DFT results

Mn3 Se2 (#99), [100], [001] shear strain component = +2.25% by WC -> net magnetic moment μ 1.52 μB per atom
cobalt aluminide (#166), biaxial ε$_∥$ = +2%, (0001) plane by LDA (VWN) -> net magnetic moment μ 0.26 μB per atom
Fe1 Ni2 Pt1 (#47), biaxial ε$_∥$ = -0.8%, (001) plane by r2SCAN meta-GGA -> net magnetic moment μ 1.21 μB per atom
Cr2 I2 O1 Se1 (#25) by DFT (PBEsol) -> net magnetic moment μ 1.00 μB per atom
manganese aluminum oxide spinel (#227) by r2SCAN meta-GGA (remark: not the ground state) -> net magnetic moment μ 0.71 μB per atom
VOF (R-3) by DFT-LDA -> net magnetic moment μ 0.67 μB per atom
iron monoantimonide (#194) by AM05 -> net magnetic moment μ 0.64 μB per atom
cubic perovskite SRO by WC -> net magnetic moment μ 0.32 μB per atom [observed: SrRuO3 (orthorhombic): saturation moment per atom = 0.28 μB (low temperature)]
Co1 Lu1 Mn1 O4 (#160), biaxial ε$_∥$ = -3%, (0001) plane by DFT (PBE) -> net magnetic moment μ 0.97 μB per atom
CsCl-type iron monoaluminide by DFT-LDA -> net magnetic moment μ 0.35 μB per atom
Fe1 O7 Pb2 Si2 (#113) by r2SCAN meta-GGA -> net magnetic moment μ 0.00 μB per atom
ScBiFe2O6 (R3), spins ferromagnetic by DFT-LDA -> net magnetic moment μ 0.60 μB per atom
Re$_{4}$STe$_{7}$ (No. 156) by DFT-LDA (remark: doubtful) -> net magnetic moment μ 0.00 μB per atom
La2FeNiO6 (P21/c) by r2SCAN meta-GGA -> net magnetic moment μ 0.60 μB per atom
Cs2 Mn1 S2 (#72), under uniaxial strain of -2% in the [001] direction by DFT (PBE) -> net magnetic moment μ 1.00 μB per atom
brunogeierite (GeFe$_2$O$_4$) by r2SCAN meta-GGA -> net magnetic moment μ 1.14 μB per atom
NaLiCr2O4 (P2) by PBE+U -> net magnetic moment μ 0.00 μB per atom
BaV2Ga2O7 (P1) by r2SCAN meta-GGA -> net magnetic moment μ 0.33 μB per atom
CrGeTe3, sheet, +2.4% biaxial strain in its plane by r2SCAN meta-GGA -> net magnetic moment μ 0.60 μB per atom
tetrataenite (NiFe), external pressure of 6 GPa by DFT (PBEsol) -> net magnetic moment μ 1.55 μB per atom [observed: Fe0.5Ni0.5 (alloy, Fm-3m) at ambient pressure: saturation moment per atom = 1.65 μB (magnetisation)]
MnWO4 (Cmmm), spins alternating (001) planes by DFT (PBEsol) -> net magnetic moment μ 0.00 μB per atom
Co3 Mn3 Sn2 (#38), biaxial ε$_∥$ = -1%, (001) plane by DFT-LDA -> net magnetic moment μ 1.16 μB per atom
B1 Co1 Ni1 (#46) by r2SCAN meta-GGA -> net magnetic moment μ 0.50 μB per atom
C6 Cr3 Nb1 Ta2 (#47), under uniaxial strain of +1.5% in the [010] direction by DFT (PBEsol) -> net magnetic moment μ 0.53 μB per atom
Hf1 Nb1 O8 V2 (#12), biaxial ε$_∥$ = +2.4%, (100) plane by DFT (PBE) -> net magnetic moment μ 0.25 μB per atom
Ba2TiMnO6 (P4/mmm), on the lattice of Sr2TiMnO6 by DFT (PBEsol) -> net magnetic moment μ 0.30 μB per atom
Fe1 La2 Li1 O6 (#148) by WC+U -> net magnetic moment μ 0.30 μB per atom
F3 Fe1 Rb1 (#221) by LDA (VWN) (remark: not the ground state) -> net magnetic moment μ 0.00 μB per atom [observed: F3 Fe1 Rb1 (phase not stated): saturation moment per atom = 0.103 μB (1.46 K, weak spontaneous moment)]
Cd1 Mn1 S1 Se1 (#156), magnetic ordering: ferromagnetic by DFT (PBE) -> net magnetic moment μ 1.25 μB per atom
Li3 Ni3 O8 V1 (#166) by r2SCAN meta-GGA -> net magnetic moment μ 0.27 μB per atom
Co3 F12 Mn1 Rb4 (#65) by r2SCAN meta-GGA -> net magnetic moment μ 0.10 μB per atom
Ba$_2$FeWO$_6$ double perovskite (#225) by LAK -> net magnetic moment μ 0.40 μB per atom